Computed values

HSEsol run on ordered ZnSe0.5Te0.5(11-20) surface [P3m1, #156], slab thickness = 8.3 Å finished: calculated smallest direct gap = 2.832 eV [observed: bulk ZnSe0.5Te0.5 (alloy, F-43m): band gap 2.12 eV]
DFT-PBEsol run on niobium vanadium oxide NbVO5 [Cm, #8], (0 1 0) surface plane, slab thickness = 7.4 Å finished: calculated smallest direct gap = 1.908 eV
HSE06@PBE run on Na2Te, (110) film, about 8 Å thick, with Li for the outermost Na finished: calculated smallest direct gap = 2.988 eV
LDA (VWN) run on rock-salt SnTe(0 0 1) surface, slab thickness = 9.4 Å finished: calculated smallest direct gap = 0.204 eV [observed: bulk SnTe (rock-salt, Fm-3m): band gap 0.3 eV (0 K, direct)]
DFT-PBEsol run on chalcopyrite CdSnP2(1 1 0) surface, slab thickness = 4.2 Å finished: calculated smallest direct gap = 1.418 eV [observed: bulk CdSnP2 (I-42d): band gap 1.23 eV (77 K, direct, A transition, photoluminescence)]
HSE06@PBE run on magnesium hafnium nitride MgHfN2 [I-42d, #122], (1 1 0) surface plane, slab thickness = 6.9 Å finished: calculated smallest direct gap = 2.250 eV
PBE+D3(BJ) run on rhombohedral BiI3 [R-3] finished: calculated smallest direct gap = 2.373 eV [observed: smallest direct gap 1.96 eV (single crystal, spectroscopic ellipsometry)]
DFT-PBE run on SrSbBr(1 0 0) surface [Fdd2, #43], slab thickness = 4.9 Å (remark: doubtful: the cells may differ in a second way, such as a distortion that only some of them made, so their differences needn't come from the stated change) finished: calculated smallest direct gap = 0.466 eV
DFT-PBE run on HfO2 [P42/nmc] finished: calculated smallest direct gap = 4.658 eV [observed: HfO2 (phase not stated): smallest direct gap 5.9 eV]
GLLB-SC run on MoO3-II [P21/m], sheet, 2 layers finished: calculated smallest direct gap = 4.054 eV [observed: MoO3 (orthorhombic alpha-MoO3, Pnma): smallest direct gap 3.2 eV (nanostructure, diffuse reflectance spectroscopy)]
PBE0@PBE run on aluminum arsenide AlAs, (110)-oriented film, ~10 Å thick, outermost As replaced by Sb finished: calculated smallest direct gap = 2.300 eV
DFT-PBEsol run on B2NP(11-20) surface [R3m, #160], slab thickness = 5.8 Å finished: calculated smallest direct gap = 1.110 eV
optB88-vdW run on ordered Ba0.5Ca0.5F2(11-20) surface [R-3m, #166], slab thickness = 8.3 Å finished: calculated smallest direct gap = 5.617 eV
HSE06@PBE run on InGaSe2 [Cm] finished: calculated smallest direct gap = 1.100 eV
rev-vdW-DF2 run on rucklidgeite (PbBi2Te4) [R-3m] finished: calculated smallest direct gap = 0.441 eV
DFT-HSE06 run on GeBiInTe4 [R3m], sheet, 2 layers finished: calculated smallest direct gap = 0.846 eV
DFT (LDA) run on CdHgS2, (11-20) film, about 8 Å thick ({110} on the underlying cubic axes) finished: calculated smallest direct gap = 1.042 eV
DFT-PBE run on RbSO2F(0 0 1) surface [P2_1/m, #11], slab thickness = 6.8 Å finished: calculated smallest direct gap = 4.416 eV
DFT-HSE06 run on ZrSnS2Se2 [Pm, #6], atomically thin sheet, 2 ML (remark: doubtful: the gap is so narrow that the bands may be crossed or inverted) finished: calculated smallest direct gap = 0.940 eV
DFT (LDA) run on In4TeSeS2 [Cm, #8], atomically thin sheet, thickness 1 layer finished: calculated smallest direct gap = 1.297 eV
HSE06@PBE run on ordered Sn0.5Si0.5O2(0 1 0) surface [Cmmm, #65], slab thickness = 6.4 Å finished: calculated smallest direct gap = 3.400 eV
DFT-r2SCAN run on GaAlNAs [P3m1], (11-20) surface, 5.3 Å film finished: calculated smallest direct gap = 1.536 eV
DFT-PBEsol run on TlInS2-III [P63/mmc], (11-20) surface, 9.6 Å film finished: calculated smallest direct gap = 0.663 eV [observed: bulk TlInS2 (layered, C2/c): smallest direct gap 2.58 eV (10 K, absorption and reflection spectroscopy)]
HSE06@PBE run on BN [P-6m2, #187] finished: calculated smallest direct gap = 5.803 eV [observed: BN (hexagonal (h-BN), P63/mmc): smallest direct gap 6.4 eV (film, 300 K, photocurrent spectroscopy)]